Cs2SnBr2I4 [Imm2], (110) surface, d_slab = 6.6 Å by HSE06@PBE => calculated direct gap Eg,dir 1.588 eV [experimental value: Cs2SnBr2I4 (alloy, Fm-3m): optical gap 1.4 eV (film, UV-vis-NIR absorption edge)]
WMo2 [Fmmm], (001) surface, d_slab = 20.0 Å by DFT (PBE) (remark: doubtful: it includes the strain energy of another functional's geometry) => surface formation energy 2.87 J/m²
TaW3 [R-3m], (0001) surface, 4.6 Å film by DFT (r2SCAN) => electronic density of states near the Fermi level (within about 0.2 eV) 1.047 states/eV per atom
ZrGe [Fm-3m], (001) surface, d_slab = 21.6 Å by DFT (PBE) => electronic density of states near the Fermi level (within about 0.2 eV) 0.204 states/eV per atom
HFeSe2 [Pnnm] by DFT (PBE) => cell parameter a 5.283 Å, lattice constant b 5.913 Å, lattice parameter c 3.678 Å, ρ 6.208 g cm⁻³, average nearest-neighbor distance 1.889 Å, minimum distance between any two atoms 1.716 Å
rhombohedral ZnIn2S4, V(S)^{×} (next to 4 In), vs. pure elements, 28 atoms/cell by PBE+D3(BJ) => ΔEf 1.58 eV
Mg2Zn5O7 [R3m], V(O)^{×} (site 1 of 7), vs. pure elements, 42 atoms/cell by DFT (r2SCAN) => ΔEf 5.79 eV
GaS, nanosheet by DFT (PBEsol) => IP 6.25 eV
Ca4AsSbO [I4mm], (100) surface, d_slab = 11.4 Å by hybrid DFT (HSE06) (remark: doubtful: the step to a band edge, which was taken from another method's bands, may not hold here) => electron work function 3.24 eV
B2 AgCd, (110) surface, d_slab = 9.4 Å by SevenNet-0 (machine-learned potential) => surface formation energy 0.55 J/m²
Sb2S3 [R-3m], nanosheet, 1-layer by PBE+D3 => cleaving energy 0.34 J/m²
CuO [P4_2/mmc], (101) surface, d_slab = 10.2 Å by DFT (PBE) => surface formation energy 0.58 J/m²
epsilon-Cu3Sn [Pmmn] by DFT (PBEsol) => cell volume per atom 13.9 Å3/atom [experimental value: volume 14.05 Å³/atom (diffraction)]
AlInGa2S6 [R3], In(i)^{×}, 30-site supercell by DFT (LDA) => calculated maximum gap around the Fermi energy 0.292 eV, calculated highest occupied to lowest unoccupied eigenvalue gap 0.000 eV
NbMoTi2Si4 [Pmm2], Hf(Ti) (next to 4 Mo and 6 Si), substituted fraction x = 1/8 by DFT (PBEsol) => electronic density of states near the Fermi level (within about 0.4 eV) 0.530 states/eV per atom
SiGeN2O [Cc] by DFT (LDA) (remark: doubtful: it includes the strain energy of another functional's geometry) => enthalpy of formation -1.35 eV per atom